Calculations on cubic potassium cadmium fluoride with vdW-DF3-opt2 yield a ρ of 4.07 g/cm^3 and an E_compound − E_competing phases of 35 meV atom⁻¹.
With DFT-r2SCAN, we obtain for orthorhombic lithium tantalate (space group Pnna) a volume of 11 Å³ per atom. Measurements on LiTaO3 (R3c) find a volume of 10.57 Å³/atom (293 K, diffraction).